DFT results

With r²SCAN, we obtain for quartz-type GaAsO₄ a volume of 13.8 Å³ per atom. Experimentally, it has a volume of 13.61 Å³/atom (173 K, diffraction).